{"formula": "tetragonal FeSbO₄", "sg": "I4₁md", "case": "ferromagnetically ordered", "xc": "DFT (r2SCAN)", "volume [Å³/atom]": 10.8}
{"formula": "tetragonal Cu₃In₄Sn", "sg": "P4mm", "xc": "DFT (r2SCAN)", "volume [Å³/atom]": 19.7}
{"formula": "orthorhombic SrIn₂O₄", "sg": "Ama2", "experiment": "SrIn2O4 (Pnma): volume 13.10 Å³/atom (diffraction)", "xc": "DFT (r2SCAN)", "volume [Å³/atom]": 17.6}
{"formula": "rhombohedral Ti₄IrNi₃", "sg": "R3̄m", "xc": "MACE-MPA-0 (machine-learned potential)", "volume [Å³/atom]": 14.1}
{"formula": "trigonal Ca₂H₃Br", "sg": "P3̄m1", "case": "under uniaxial strain of +1.6% in the [0001] direction", "xc": "DFT (LDA)", "volume [Å³/atom]": 14.0}
{"formula": "orthorhombic Cd₂Mg₃S₃Se₂", "sg": "Imm2", "xc": "DFT (r2SCAN)", "volume [Å³/atom]": 25.0}
{"formula": "monoclinic K₃Ba₆SbP₂O₃", "sg": "C2/m", "xc": "hybrid DFT (HSE06)", "volume [Å³/atom]": 29.0}
{"formula": "trigonal Mo₄SeTe₇", "sg": "P3m1", "case": "-2.4% (0001) biaxial strain", "xc": "r2SCAN+rVV10", "volume [Å³/atom]": 24.2}
{"formula": "hexagonal ScCo₂C", "sg": "P6₂22", "case": "10 GPa", "xc": "DFT (r2SCAN)", "volume [Å³/atom]": 10.8}
{"formula": "monoclinic CdHfNbC", "sg": "P2/m", "xc": "MACE-MPA-0 (machine-learned potential)", "volume [Å³/atom]": 17.0}
{"formula": "monoclinic IrNiCu₂", "sg": "C2/m", "case": "+2% (100) biaxial strain", "xc": "DFT (r2SCAN)", "volume [Å³/atom]": 12.3}
{"formula": "trigonal YCuTe₂", "sg": "P3̄m1", "xc": "PET-OMat-S+D3(BJ) (machine-learned potential)", "volume [Å³/atom]": 24.7}
{"formula": "monoclinic Sr₆TeS₄Se", "sg": "C2/m", "case": "2 GPa", "xc": "DFT (r2SCAN)", "volume [Å³/atom]": 28.7}
{"formula": "rhombohedral La₄Ag₂PbGa", "sg": "R3̄m", "xc": "BEEF-vdW", "volume [Å³/atom]": 29.6}
{"formula": "rhombohedral COS", "sg": "R3m", "case": "2 GPa", "xc": "r2SCAN+D3(BJ)-ATM", "volume [Å³/atom]": 17.7}
{"formula": "monoclinic Cu₂SiTe₃", "sg": "Cc", "xc": "hybrid DFT (HSE06)", "volume [Å³/atom]": 26.2}